{"compound": "GaAl3O6", "space_group": "Cm", "method": "HSE06@PBE", "calculated band-gap energy [eV]": 5.35, "lab value": "GaAl3O6 (alloy, R-3c): band gap = 7.88 eV (film, XPS energy-loss onset)"}
{"compound": "CoIrGeSi", "space_group": "P2₁, No. 4", "method": "DFT (PBE)", "calculated band-gap energy [eV]": 0.00}
{"compound": "AlGa₂YN₄", "space_group": "Pm, No. 6", "method": "HSEsol", "calculated band-gap energy [eV]": 2.84}
{"compound": "ZrTiC2", "space_group": "Pmmn", "method": "WC", "calculated band-gap energy [eV]": 0.00}